At the HSE06@PBE level, Na4TaSb3O12 (#2) shows a calculated electronic band gap of 3.38 eV. At the HSE06@PBE level, the (111) face of vacancy-ordered double perovskite cesium hafnium chloride (5.9 Å thick layer) shows a calculated electronic band gap of 5.93 eV. In experiments on bulk Cs2HfCl6 (Fm-3m), the optical gap is 5.6 eV (powder, photoluminescence excitation maximum of the intrinsic 375 nm emission). According to PBE0@PBE, a (010) slab of CaF2 (calcium fluoride) (around 8 Å in thickness) has a calculated electronic band gap of 8.72 eV. At the r2SCAN level, InBPSb (#156) shows a calculated electronic band gap of 0.43 eV. At the LDA level, a freestanding sheet of ordered Hf0.5Zr0.5Se1.5Te0.5 (#6) (1 ML) shows a calculated electronic band gap of 0.00 eV. According to PBEsol, the (110) face of ordered In0.5Ga0.5TlSe2 (#10) (17.0 Å thick layer) has a calculated electronic band gap of 0.20 eV. According to HSE06@PBE, ordered MoSe1.5Te0.5 (#8) has a calculated electronic band gap of 1.08 eV. In the lab, MoSe1.5Te0.5 (alloy, P63/mmc) shows an optical gap of 1.42 eV (1 layer, photoluminescence peak). At the RPBE level, ordered Ga0.5Al0.5N (#166) shows a calculated electronic band gap of 2.40 eV. At the HSE06@PBE level, GaN (gallium nitride) (#166) shows a calculated electronic band gap of 1.73 eV. As measured, GaN (P63mc) has a band gap of 3.39 eV (bulk). According to PBEsol, SnPb2Mg3Se6 (#12) has a calculated electronic band gap of 0.43 eV. At the AM05 level, YHfZrTi (#8) shows a calculated electronic band gap of 0.00 eV. At the PBE level, the (010) face of SnS (tin monosulfide) (#62) (8.1 Å thick layer) shows a calculated electronic band gap of 1.12 eV. When bulk SnS (orthorhombic, Pnma) is measured, the band gap is 1.1 eV (approximate). At the HSE06 level, Td-tantalum iridium telluride (remark: doubtful: the step to a band edge, which was taken from another method's bands, may not hold here) shows a calculated electronic band gap of 0.00 eV. At the PBE+D3 level, ordered Cs0.75Rb0.25GaS2 (#5) shows a calculated electronic band gap of 3.09 eV. At the MS2 level, WMoSTe3 (Pmc21) shows a calculated electronic band gap of 0.70 eV. At the HSE06@PBE level, the (11-20) surface of w-BN (P63mc) (10.2 Å film) shows a calculated electronic band gap of 5.51 eV. Experimentally, bulk BN (phase not stated) has a band gap of 6.4 eV (300 K, indirect).